ordered In₀.₅Ga₀.₅Te (R3m, No. 160), temperature: 300
functional: Boltzmann equation in r2SCAN+rVV10
mean lattice thermal conductivity at 300 K by the Boltzmann equation in r2SCAN: 6.03 W/(m K)
lattice thermal conductivity in its worst direction at 300 K by the Boltzmann equation in r2SCAN: 1.25 W/(m K)
ratio of the best direction's lattice thermal conductivity to the worst's at 300 K by the Boltzmann equation in r2SCAN: 6.76
mean width of the phonons, as a share of their frequency, at 300 K by the Boltzmann equation in r2SCAN: 0.92 %
share of the lattice thermal conductivity that is tunnelling between modes at 300 K by the Boltzmann equation in r2SCAN: 0.33 %

Hg₂GeTe₄ (I4̄, No. 82), temperature: 300
functional: Boltzmann equation in r2SCAN+rVV10
mean lattice thermal conductivity at 300 K by the Boltzmann equation in r2SCAN: 1.09 W/(m K)
lattice thermal conductivity in its worst direction at 300 K by the Boltzmann equation in r2SCAN: 0.78 W/(m K)
ratio of the best direction's lattice thermal conductivity to the worst's at 300 K by the Boltzmann equation in r2SCAN: 1.59
mean width of the phonons, as a share of their frequency, at 300 K by the Boltzmann equation in r2SCAN: 2.73 %
share of the lattice thermal conductivity that is tunnelling between modes at 300 K by the Boltzmann equation in r2SCAN: 5.10 %
experiment: thermal conductivity = 1 W/(m K) (polycrystal, 323 K, less the electrons' part)

BiGeTe₃ (P3̄1m, No. 162), temperature: 300
functional: Boltzmann equation in r2SCAN+rVV10
mean lattice thermal conductivity at 300 K by the Boltzmann equation in r2SCAN: 2.21 W/(m K)
lattice thermal conductivity in its worst direction at 300 K by the Boltzmann equation in r2SCAN: 0.93 W/(m K)
ratio of the best direction's lattice thermal conductivity to the worst's at 300 K by the Boltzmann equation in r2SCAN: 3.07
mean width of the phonons, as a share of their frequency, at 300 K by the Boltzmann equation in r2SCAN: 1.47 %
share of the lattice thermal conductivity that is tunnelling between modes at 300 K by the Boltzmann equation in r2SCAN: 3.97 %

ZrGeO₄ (I4₁/amd, No. 141), temperature: 300
functional: Boltzmann equation in r2SCAN
mean lattice thermal conductivity at 300 K by the Boltzmann equation in r2SCAN: 13.85 W/(m K)
lattice thermal conductivity in r2SCAN at 300 K in the worst direction: 13.0 W/(m K)
ratio of the best direction's lattice thermal conductivity to the worst's at 300 K by the Boltzmann equation in r2SCAN: 1.20
mean width of the phonons, as a share of their frequency, at 300 K by the Boltzmann equation in r2SCAN: 1.38 %
share of the lattice thermal conductivity that is tunnelling between modes at 300 K by the Boltzmann equation in r2SCAN: 3.68 %

half-Heusler ZrPdPb (F-43m), temperature: 300
functional: Boltzmann equation in r2SCAN
mean lattice thermal conductivity at 300 K by the Boltzmann equation in r2SCAN: 10.04 W/(m K)
lattice thermal conductivity in its worst direction at 300 K by the Boltzmann equation in r2SCAN: 10.04 W/(m K)
ratio of the best direction's lattice thermal conductivity to the worst's at 300 K by the Boltzmann equation in r2SCAN: 1.00
mean width of the phonons, as a share of their frequency, at 300 K by the Boltzmann equation in r2SCAN: 0.58 %
share of the lattice thermal conductivity that is tunnelling between modes at 300 K by the Boltzmann equation in r2SCAN: 0.47 %

Ga₄K₄Ge₁₂Si₇ (P4̄3n, No. 218), temperature: 300
functional: Boltzmann equation in r2SCAN
mean lattice thermal conductivity at 300 K by the Boltzmann equation in r2SCAN: 5.59 W/(m K)
lattice thermal conductivity in its worst direction at 300 K by the Boltzmann equation in r2SCAN: 5.59 W/(m K)
ratio of the best direction's lattice thermal conductivity to the worst's at 300 K by the Boltzmann equation in r2SCAN: 1.00
mean width of the phonons, as a share of their frequency, in r2SCAN at 300 K: 0.7 %
share of the lattice thermal conductivity that is tunnelling between modes at 300 K by the Boltzmann equation in r2SCAN: 4.26 %

ordered AgIn₀.₅Al₀.₅Te₂ (I4̄, No. 82), temperature: 300
functional: Boltzmann equation in r2SCAN
mean lattice thermal conductivity at 300 K by the Boltzmann equation in r2SCAN: 1.60 W/(m K)
lattice thermal conductivity in its worst direction at 300 K by the Boltzmann equation in r2SCAN: 1.56 W/(m K)
ratio of the best direction's lattice thermal conductivity to the worst's at 300 K by the Boltzmann equation in r2SCAN: 1.04
mean width of the phonons, as a share of their frequency, at 300 K by the Boltzmann equation in r2SCAN: 3.39 %
share of the lattice thermal conductivity that is tunnelling between modes at 300 K by the Boltzmann equation in r2SCAN: 4.55 %

B₆TeO₁₂ (Pnnm, No. 58), temperature: 300
functional: Boltzmann equation in r2SCAN
mean lattice thermal conductivity at 300 K by the Boltzmann equation in r2SCAN: 36.07 W/(m K)
lattice thermal conductivity in r2SCAN at 300 K in the worst direction: 33.0 W/(m K)
ratio of the best direction's lattice thermal conductivity to the worst's at 300 K by the Boltzmann equation in r2SCAN: 1.27
mean width of the phonons, as a share of their frequency, at 300 K by the Boltzmann equation in r2SCAN: 0.51 %
share of the lattice thermal conductivity that is tunnelling between modes at 300 K by the Boltzmann equation in r2SCAN: 0.91 %